Calculated properties

crystal & symmetry & system & experiment & theory & calculated smallest direct gap [eV] \\
\hline
BN & F-43m & -1% biaxial strain in the (111) plane & BN (hexagonal (layered), P63/mmc): smallest direct gap = 6.42 eV (film, 300 K, photocurrent excitation spectroscopy) & GW (G0W0@PBE) & 10.89 \\
wurtzite ZnO & P63mc & - & band gap = 3.38 eV (wurtzite) & HSE06 & 2.515 \\
B2AlN3 & P3m1 & - & - & PBE & 4.133 \\
B2NP & P-4m2 & -1% uniaxial strain along [001] & - & GW (G0W0@PBEsol) & 1.272 \\
half-Heusler HfNiSn & - & - & - & GW (G0W0@PBE) & 1.888 \\
GaAl₂N₃ (gallium aluminum nitride) & P3m1 & (0001) biaxial strain, ε∥ = -3%, ε⊥ = 0 & GaAl2N3 (alloy, P63mc): band gap = 4.87 eV (film, optical transmittance and reflectance) & LDA & 3.297 \\
hexagonal La2O2S & P-3m1 & +3% biaxial strain in the (0001) plane & - & HSE06@PBE & 5.013 \\
CsI (cesium iodide) & Fm3̄m & - & CsI (Pm-3m): band gap = 6.2 eV & GLLB-SC & 7.573 \\
orthorhombic SiS₂ & - & biaxially strained by -2.4% in the (100) plane & - & PBE+D3(BJ) & 2.854 \\
ScGaAlN₃ (scandium gallium aluminum nitride) & P3m1 & - & - & r2SCAN+rVV10 & 2.430 \\
Be2C & Fm-3m & +1.6% biaxial strain in the (001) plane, other dimensions held & - & GW (G0W0@PBE) & 4.965 \\
ordered GaP₀.₂₅As₀.₇₅ & P4̄3m & - & GaP0.25As0.75 (alloy, F-43m): band gap = 1.72 eV (film, photoluminescence) & r2SCAN & 1.261 \\